DFT results

According to PBEsol, RuCoNi2Si8 (space group Cm, monoclinic) (uniaxially strained by +1% along [100]) has a calculated electronic band gap of 0.00 eV.
According to GW (G0W0 from PBE), MgZnO2 (space group R3m, rhombohedral) (under 12 GPa) has a calculated electronic band gap of 3.63 eV. In the lab, Mg0.5Zn0.5O (alloy) shows a band gap of 4.5 eV (film, metastable solid solution).
According to RPBE, LaMnPS (space group P4/nmm) (at 12 GPa) has a calculated electronic band gap of 0.00 eV.
According to PBEsol, Ti4NbN5 (space group C2/m, monoclinic) ((010)-plane biaxial strain: +1%) has a calculated electronic band gap of 0.00 eV.
At the PBE+D3(BJ) level, VReS2Se2 (space group P3m1, trigonal) (using the TaReS2Se2 cell parameters) shows a calculated electronic band gap of 0.00 eV.
According to LDA (VWN), Li6CdO4 (space group P42/nmc, tetragonal) (using the Li6ZnO4 cell parameters) has a calculated electronic band gap of 3.07 eV.
At the PBE level, CoPdSi2 (space group P21, monoclinic) (+3% strain along the [010] axis, no transverse cell relaxation) shows a calculated electronic band gap of 0.00 eV.
At the HSE06+D3(BJ)-ATM level, KBiO2 (space group R-3m, rhombohedral) (using the RbBiO2 cell parameters) shows a calculated electronic band gap of 1.84 eV.
At the GW (G0W0 from PBE) level, wurtzite zinc(II) sulfide ((0001)-plane biaxial strain: -1%) shows a calculated electronic band gap of 3.24 eV. As measured, unstrained ZnS (2H, P63mc) has a band gap of 3.91 eV (2 K, gap at Gamma).
At the HSE06@PBE level, PbZnSb4O12 (space group P-31m, trigonal) shows a calculated electronic band gap of 3.05 eV.
At the HSE06@PBE level, a nanosheet of Cd2ZnCl6 shows a calculated electronic band gap of 5.31 eV.
At the r2SCAN level, AgCuAl4 (space group P4/mmm, tetragonal) shows a calculated electronic band gap of 0.00 eV.
At the HSE06@PBE level, SnHf2O6 (space group C222, orthorhombic) shows a calculated electronic band gap of 5.39 eV.
At the HSE06 level, Sn5Si7 (space group P3m1) (+0.8% biaxial strain in the (10-10) plane) shows a calculated electronic band gap of 0.27 eV.
At the PBE0 level, stishovite (silicon dioxide) (space group P42/mnm, tetragonal) shows a calculated electronic band gap of 7.87 eV. As measured, it has an optical gap of 8.75 eV (single crystal, 290 K, optical absorption threshold).
According to PBE+D3(BJ), wurtzite ZnSe (space group P63mc) has a calculated electronic band gap of 1.29 eV. When it is measured, the band gap is 2.8 eV (wurtzite).
At the B3LYP level, BaSnTi2O7 (space group Imma) shows a calculated electronic band gap of 2.98 eV.
According to PBE0@PBE, InGa4AlN6 (space group P3m1, trigonal) (uniaxially strained by -1% along [0001]) has a calculated electronic band gap of 2.96 eV.
At the r2SCAN level, W2MoN3 (space group P-6m2, hexagonal) shows a calculated electronic band gap of 0.00 eV.
According to AM05, Hf3ZrS8 (space group P-42m, tetragonal) has a calculated electronic band gap of 0.78 eV.
At the PBE+rVV10L level, Sr3ScNbO7 (space group I4mm, tetragonal) shows a calculated electronic band gap of 0.44 eV.
According to PBE0@PBE, CdZnSn2O6 (space group R3, rhombohedral) has a calculated electronic band gap of 3.81 eV.
At the HSE06 level, GeSi2 (space group P3m1, trigonal) shows a calculated electronic band gap of 0.97 eV.
According to PBEsol, Cd4SSeTe2 (space group Pm, monoclinic) (ε_biax = +3% in the (001) plane, all other strains zero) has a calculated electronic band gap of 0.00 eV.
At the B3LYP level, B2NP (space group R3m, rhombohedral) ((0001)-plane biaxial strain: -2%) shows a calculated electronic band gap of 1.52 eV.
At the GLLB-SC level, Ga3NO3 (space group P63/m, hexagonal) shows a calculated electronic band gap of 1.46 eV.
According to PBE, rhombohedral perovskite potassium niobium oxide (uniaxially strained by -2% along [11-20]) has a calculated electronic band gap of 1.82 eV.
At the PBE0 level, MgZnTe2 (space group P-4m2) shows a calculated electronic band gap of 3.16 eV.
According to HSEsol, Pb5S2Te3 (space group I4/mmm, tetragonal) has a calculated electronic band gap of 0.57 eV.
According to PBEsol, MnFeP (space group P4/nmm) has a calculated electronic band gap of 0.00 eV.
According to PBE+D3(BJ), Zr2SSe3 (space group P3m1) has a calculated electronic band gap of 0.16 eV.
According to HSEsol, CuBiSe2 (space group R-3m, rhombohedral) has a calculated electronic band gap of 0.54 eV.